Computed values

- NiCdO2 (P3m1), at the lattice parameters of CdZnO2: r2SCAN net spin moment 0.51 μB per atom
- FeCuCl4 (Cmmm): revPBE net spin moment 0.72 μB per atom
- CoFe2BO5 (P-1): PBE+U net spin moment 0.67 μB per atom
- TaRuPb2O6 (P4/mmm): PBE net spin moment 0.07 μB per atom
- IrFeP (Amm2), under biaxial strain of -2% in the (001) plane: PBE net spin moment 0.68 μB per atom
- Zr2CoNaCl11 (C2/m): PBEsol net spin moment 0.20 μB per atom
- Mn3Na2SbO8 (P31c): PBE+U net spin moment 0.86 μB per atom
- Ti2BaSb2S (P4/mmm), +1.6% [001] uniaxial strain: PBEsol net spin moment 0.26 μB per atom
- TiN (P-6m2): PBEsol net spin moment 0.21 μB per atom
- Hf3Mn3YGe6 (P6mm): r2SCAN (remark: doubtful: it relaxed to a cell whose proportions differ from the given one's by over 8%) net spin moment 0.87 μB per atom
- L10 FeNi (P4/mmm), under biaxial strain of -3% in the (001) plane: PBE net spin moment 1.50 μB per atom [experiment: unstrained Fe0.5Ni0.5 (alloy, Fm-3m): saturation moment per atom = 1.69 μB (experimental value quoted from Swartzendruber et al.)]
- CuInSn2O6 (Pmm2), +2.4% uniaxial strain along [001]: PBEsol net spin moment 0.03 μB per atom
- YFe5 (P6/mmm), -3% biaxial strain in the (0001) plane, other dimensions held: PBE net spin moment 1.45 μB per atom
- V2TiNbO8 (Pm): WC net spin moment 0.24 μB per atom
- Ti3InO6 (R3): WC net spin moment 0.27 μB per atom
- orthorhombic FeSe (Cmme), +1.5% biaxial strain in the (001) plane: LDA net spin moment 0.00 μB per atom
- Zr2VWSe8, sheet: PBEsol (remark: not the ground state; doubtful) net spin moment 0.15 μB per atom
- TaCo2Ti (P4/mmm): PBE net spin moment 0.00 μB per atom
- Co5Ni (P2/m), +1.5% biaxial strain in the (001) plane, other dimensions held: WC net spin moment 1.48 μB per atom
- Ni3PtFe3 (R3m), under biaxial strain of -2.4% in the (0001) plane: LDA net spin moment 1.43 μB per atom
- L12 Ni3Pt, at the lattice parameters of PtCu3: PBE net spin moment 0.61 μB per atom [experiment: unstrained Ni3Pt (Cu3Au type (L1_2), ordered, Pm-3m): saturation moment per atom = 0.38 μB (annealed, ordered; extrapolated to 0 K)]
- MnTiCa2O6 (Fm-3m), at the lattice parameters of Sr2TiMnO6: PBEsol+U net spin moment 0.30 μB per atom
- NiCoFe (P2/m), +0.8% [001] uniaxial strain: PBEsol net spin moment 1.66 μB per atom [experiment: unstrained Fe0.3333Co0.3333Ni0.3333 (alloy, Fm-3m): saturation moment per atom = 1.7 μB (5 K, SQUID magnetometry)]
- NbFeCaSrO6 (F-43m): revPBE net spin moment 0.10 μB per atom